Calculations on Li2OS2Si (Cmc2_1, #36) with HSE06 yield a V/N of 17.2 A^3/atom.
Measurements on Ca2RuO4 (Pbca) find a volume of 12.69 Å³/atom (diffraction). Calculations on Ca2RuO4 (dicalcium ruthenate) (Pbca, #61) with r2SCAN+rVV10 yield a V/N of 12.4 A^3/atom.